Simulation summary

PtGe2 (platinum digermanide) (Pnnm, #58) by DFT (LDA) => calculated band gap 0.00 eV [measured: band gap 0 eV (metallic, no gap)]
ordered Sc2In0.5Ga0.5C (P-6m2, #187) by DFT-PBEsol => DOS near E_F (about ±0.2 eV) 0.594 states/eV per atom, Hill shear modulus 57.03 GPa, Young's modulus E in the Hill approximation 141.7 GPa, C11 186.0 GPa, C12 63.52 GPa, C13 35.13 GPa
SiP (C2/m), +3% uniaxial strain along [010] by r2SCAN+D3(BJ) => a 15.40 Å, b-axis lattice constant 3.623 Å, unit-cell parameter c 9.271 Å, density 2.378 g/cm³, mean nearest-neighbor separation 2.264 Å, minimum distance from P to its nearest neighbors 2.252 Å [measured: unstrained SiP (Cmc21): density 2.4 g/cm³ (powder)]
TiRu4Pt (F-43m, #216) by DFT-HSE06 => calculated band gap 0.00 eV
Ge3C (P3m1) by PET-MAD-S 1.6 (machine-learned potential) (remark: without LO-TO splitting) => highest phonon wavenumber at q = 0 (without LO–TO splitting) 619 1/cm
Pt2CoAl3 (P4/mmm) by HISS => min. optical phonon freq. at Γ (imag. as negative) 53.65 1/cm
Ba2ZnTe2F2 (P-4m2, #115), +2.25% shear, axes [001] and [100] by DFT-HSE06 => calculated band gap 2.40 eV
Y6WO12 (R-3, #148), +2.4% strain along [0001], no Poisson relaxation by DFT-PBEsol => E_strained − E_unstrained 5.944 meV/atom, stress along the uniaxial loading direction (positive for tension) 5.737 GPa
Mo2AlSb3 (P-4m2) by rSCAN => volume 19.6 Å^3/atom
Nb5Fe (P4/mmm, #123), +0.8% (001) biaxial strain by DFT-HSE06 (remark: without LO-TO splitting) => highest phonon wavenumber at q = 0 (without LO–TO splitting) 237 1/cm
Sn3SeS5 (R3, #146), -1.5% uniaxial strain parallel to [11-20] by DSH => calculated minimum direct energy gap 2.489 eV
VNi6Cd (P4/mmm, #123) by HISS => volume 11.5 Å^3/atom
Co3PtN (Pm-3m) by DFT (LDA) (remark: doubtful: it includes the strain energy of another functional's geometry) => formation energy per atom -0.13 eV/atom
MnSTe (F-43m), on the lattice of ReSTe by DFT-PBEsol => min. optical phonon freq. at Γ (imag. as negative) 88.56 1/cm
ordered In0.25Ga0.75P0.5As0.5 (Pm, #6) by DFT-r2SCAN => min. optical phonon freq. at Γ (imag. as negative) 47.53 1/cm
GaAlTe2 (Pnma) by DFT-PBEsol => v_t (polycrystal) 1.958 km s⁻¹, θ_D^el 212.3 K
BaAs2Bi (C2/m) by PET-OMAD-S (machine-learned potential) => incompressibility 29 GPa
ordered TaTiGe0.5Si0.5 (P4mm, #99) by DFT-r2SCAN (remark: doubtful) => bare c-axis plasma frequency ω_p,c 2.781 eV
SnSi3Ge2N8 (Pm) by PET-OMAD-S+D3(BJ) (machine-learned potential) => volume 11.7 Å^3/atom
ordered Ga0.2Al0.8P (I-4m2, #119), cell parameters taken from GaAl4As5 by DFT-HSE06 => calculated band gap 2.47 eV
wurtzite ZnTe (P63mc), +3.6% shear strain between [1-100] and [11-20] by CHGNet 0.3.0 (machine-learned potential) => E_strained − E_unstrained 0.847 meV/atom, shear stress σ_s 0.289 GPa
ZrRuAl2 (F-43m) by DFT-r2SCAN => direction-averaged hole mass m_h (harmonic mean) 0.451 mₑ, Hill shear modulus 47.39 GPa, Young's modulus E in the Hill approximation 129.4 GPa, C11 179.9 GPa, C12 149.9 GPa
ordered Cd0.4Zn0.6S0.4Se0.6 (R3m, #160), -1% (11-20) biaxial strain by DFT-r2SCAN (remark: without LO-TO splitting) => highest phonon wavenumber at q = 0 (without LO–TO splitting) 330 1/cm
NbTi (Cmmm) by RPA@r2SCAN => formation energy per atom 0.06 eV/atom
RuAgZn2 (P4/mmm, #123), cell parameters taken from RuCuZn2 by vdW-DF3-opt1 => DOS near E_F (about ±0.2 eV) 0.354 states/eV per atom
ScInAlN3 (P3m1), -2.25% uniaxial strain along [1-100] by DFT-PBEsol (remark: without LO-TO splitting) => highest phonon wavenumber at q = 0 (without LO–TO splitting) 674 1/cm
ordered PtSe1.2Te0.8 (P3m1, #156), at p = 1 GPa by r2SCAN+D3(BJ) => DOS near E_F (about ±0.4 eV) 0.302 states/eV per atom
2H-copper aluminum oxide (P63/mmc, #194), -2.4% (11-20) biaxial strain by r2SCAN+D3(BJ)-ATM => min. optical phonon freq. at Γ (imag. as negative) 59.24 1/cm, direction-averaged optical dielectric constant 5.306, directionally averaged long-wavelength refractive index 2.303 [measured: unstrained CuAlO2 (R-3m): electronic permittivity 3.6 (single crystal, along c, refractive index from interference fringes)]
SrSb (P63/mmc, #194), cell parameters taken from CaSb by DFT-PBEsol (remark: doubtful) => DOS near E_F (about ±0.2 eV) 0.381 states/eV per atom, mean Fermi velocity ⟨v_F⟩ 5.705 10⁵ m/s
TiSe2 (titanium diselenide) (I41/amd, #141) by DFT-r2SCAN => density 4.961 g/cm³, mean nearest-neighbor separation 2.520 Å, a 5.085 Å, unit-cell parameter c 10.66 Å, ⟨d⟩ from the Se site to its 3 NNs 2.538 Å [measured: TiSe2 (hexagonal, P-3m1): density 5.26 g/cm³]
RbB2NbO6 (R-3, #148) by MACE-MPA-0 (machine-learned potential) (remark: doubtful) => formation energy per atom -2.62 eV/atom
Sc2InAlN4 (R-3m), +0.75% biaxial strain in the (0001) plane by DFT-r2SCAN => a 3.179 Å, unit-cell parameter c 30.46 Å, density 5.378 g/cm³, mean nearest-neighbor separation 2.209 Å, minimum distance from N to its nearest neighbors 2.150 Å, distance from N to its farthest first-shell neighbor 2.298 Å